Computed values

formula, symmetry, system, method, result, expt.
ordered W0.5Mo0.5SSe, P-6m2, -0.5% uniaxial strain parallel to [1-100], HSE06@PBE, calculated band gap 1.0 eV, "W0.5Mo0.5SSe (alloy, P63/mmc): optical gap = 1.74 eV (nanostructure, UV-Vis absorbance)"
rhombohedral Al4C3, R-3m, (11-20) in-plane biaxial strain of +1.5%, MACE-MPA-0+D3(BJ) (machine-learned potential), "energy relative to the unstrained cell 5.027 meV/atom; mean in-plane stress, positive in tension 4.625 GPa", -